First-principles data

intermetallic Pd4Au5 in C2/m by SCAN -> V/N 16.0 A^3/atom
barium gadolinium selenide BaGd2Se3 in C2/m, (100) biaxial strain, ε∥ = +1.6%, ε⊥ = 0 by DFT (r2SCAN) -> net magnetic moment μ 0.00 μB/atom
Sr2ZnN2O8 in C2/m by AM05 -> conduction-band effective mass 0.61 m_0
α-PbO2-type SnO2 in Pbcn, -4.5% biaxial strain in the (100) plane, other dimensions held by hybrid DFT (HSE06) -> conduction-band effective mass 0.25 m_0 [expt.: unstrained SnO2 (P42/mnm): electron mass = 0.3 m_e (density-of-states)]
In5AlGa2PAs7 in Pm by hybrid DFT (HSE06) -> V/N 25.9 A^3/atom
Y2WMoGe2C in Cm, uniaxial strain ε = -3% along [001] by DFT-PBEsol -> V/N 17.4 A^3/atom
C8H6S2 in P2_1/c, uniaxial strain ε = -0.75% along [001] by r²SCAN+D3(BJ) (remark: doubtful) -> conduction-band effective mass 2.88 m_0
intermetallic Y4Au2InGa in R-3m by DFT-PBEsol -> heat of formation -0.70 eV per atom
TaMoCo8Al2 in P3m1 by DFT-PBEsol -> bulk modulus K 242 GPa
LaCdPS in R-3m, [0001]–[1-100] shear strain: +5.4% by optB88-vdW -> directional harmonic mean hole mass ⟨1/mh*⟩⁻¹ 0.673 m_0
BaNiS2O8 in R-3 by BLYP -> calculated band gap Eg 1.71 eV
Zr3PdSi3 in C2/m by DFT-PBEsol -> N(E) within ~0.4 eV of EF 0.451 states/eV per atom
Ca2Co2SiN in Immm, biaxially strained by -0.5% in the (010) plane by DFT (r2SCAN) -> N(E) within ~0.2 eV of EF 0.483 states/eV per atom, strain-induced change in total energy 0.516 meV atom⁻¹, average in-plane normal stress (+ tensile, − compressive) -0.916 GPa
In2Al6As7Bi in P3m1 by SCAN+rVV10 -> V/N 24.9 A^3/atom
intermetallic TiWAl6 in C2/m, uniaxial ε_[100] = +1%, ε⊥ = 0 by DFT (r2SCAN) -> calculated band gap Eg 0.00 eV
Sr4WSnO8 in P4/mmm by DFT (LDA) -> N(E) within ~0.4 eV of EF 0.200 states/eV per atom
rubidium gold copper telluride Rb2AuCuTe2 in C2/m by DFT (r2SCAN) -> directional harmonic mean hole mass ⟨1/mh*⟩⁻¹ 0.401 m_0
Ti4Ga2Sn5Ge in Cm by vdW-DF-C09 -> N(E) within ~0.4 eV of EF 0.440 states/eV per atom
intermetallic W3Mo3Ni2 in P4mm by r²SCAN+rVV10 -> calculated band gap Eg 0.00 eV
magnesium zinc selenide MgZn3Se4 in P3m1, constrained to the MgZn3S4 lattice by DFT-PBEsol (remark: without LO-TO splitting) -> highest Γ-point phonon frequency 395 1/cm
In4Al3As4P3 in R3m, at 3 GPa by DFT (r2SCAN) -> directional harmonic mean hole mass ⟨1/mh*⟩⁻¹ 0.237 m_0
C5FeO5 in C2/c, biaxially strained by -1.2% in the (100) plane by rVV10 -> V/N 14.9 A^3/atom [expt.: unstrained C5FeO5 (C2/c): volume = 16.01 Å³/atom (diffraction)]
Ru7Co in Fm-3m, -0.8% biaxial strain in the (001) plane by hybrid DFT (HSE06) -> V/N 12.8 A^3/atom
NaFeP in P4/nmm, at 3 GPa by MACE-MPA-0 (machine-learned potential) -> V/N 15.4 A^3/atom
Sc2Nb2Fe2SiGe3 in Cm by PET-MAD-S 1.6 (machine-learned potential) -> V/N 15.8 A^3/atom
Ga2PSb in P3m1 by PET-MAD-S 1.6 (machine-learned potential) -> heat of formation -0.28 eV per atom
intermetallic Hf4MnFe3 in P4/mmm by hybrid DFT (HSE06) -> N(E) within ~0.2 eV of EF 0.223 states/eV per atom, spin polarization ratio near the Fermi energy -43.28 %, maximum spin magnetic moment on a single atom 1.151 μ_B
Hf3ZrC2Te2 in P3m1 by MACE-MPA-0 (machine-learned potential) -> V/N 17.6 A^3/atom
zirconium tantalum carbide ZrTa2C3 in I4/mmm, uniaxial strain ε = +2.4% along [100] by DFT (r2SCAN) -> N(E) within ~0.2 eV of EF 0.291 states/eV per atom, strain-induced change in total energy 9.492 meV atom⁻¹, axial stress under uniaxial loading (tensile positive) 10.57 GPa
intermetallic EuAuBi in P6_3/mmc by OFR2 -> net magnetic moment μ 2.32 μB/atom
beryllium copper gallium selenide BeCuGaSe3 in Cc, biaxially strained by +0.5% in the (001) plane by hybrid DFT (HSE06) -> cell parameter a 6.714 Å, b-axis length 11.63 Å, c 6.660 Å, D_calc 5.138 g/cc, average nearest-neighbor distance 2.286 Å, distance from beryllium to the closest atom in its first coordination shell 2.201 Å
Ag2ZnSiSe2Te2 in C2 by MS0 -> calculated min. direct gap 0.653 eV